Calculated properties

BaSb2O6 [P63/mcm] by r²SCAN → volume 15.8 Å³/atom; vs experiment: BaSb2O6 (P-31m): volume = 15.59 Å³/atom (294 K, diffraction)
ClLu3O4 [P4/mmm, No. 123] by r²SCAN → density 8.11 g/cm³, energy above competing phases 233 meV/atom, cohesive energy 6.61 eV/atom
CoCrCs2S4 [C2, No. 5] by r2SCAN+rVV10 → formation energy -1.07 eV/atom
B2 ScPt [Pm-3m] by r²SCAN → density 11.25 g/cm³, energy above competing phases 15 meV/atom, cohesive energy 6.16 eV/atom, states at Fermi level 0.54 per eV per atom
Mo3TiZr2 [P6_3/mmc, No. 194] by GGA-PBE → formation energy -0.13 eV/atom
KCoN [Pnma] by r²SCAN → density 2.69 g/cm³, energy above competing phases 181 meV/atom, cohesive energy 3.37 eV/atom
NiOsRe [Ama2, No. 40] by r²SCAN → volume 13.0 Å³/atom
Bi3BrSe4 [P2_1/m, No. 11] by HSE → calculated band gap 1.49 eV
Au2LaSn [R-3m, No. 166], spin-paired calculation by r²SCAN → formation energy -0.77 eV/atom
F6K2MgMn [P4/mmm, No. 123] by r2SCAN+U → volume 13.7 Å³/atom
B2C2Ce [P4/mbm, No. 127] by GGA-PBE → largest atomic moment 0.56 μB, magnetisation 0.14 T, size of the spin polarisation at Fermi level 64 %, lead of parallel spins over the best other order 4 meV per magnetic atom; vs experiment: ordered moment = 1.5 μB (for Ce, 4.7 K, neutron powder diffraction)
hexagonal Laves phase Be2V by r²SCAN → bulk modulus 155 GPa
I3Mo [Pmmn, No. 59] by r2SCAN+D4 → net magnetic moment 0.00 μB/atom
CaGe2LaMn2 [P4mm, No. 99] by GGA-PBE → largest atomic moment 3.22 μB, magnetisation 0.00 T, size of the spin polarisation at Fermi level 0.0 %, lead of parallel spins over the best other order -164 meV per magnetic atom
CrO6SbY [P312, No. 149] by r2SCAN+U → net magnetic moment 0.00 μB/atom
BaFMnP [P4/nmm, No. 129] by r²SCAN → volume 20.7 Å³/atom; vs experiment: volume = 20.75 Å³/atom (293 K, diffraction)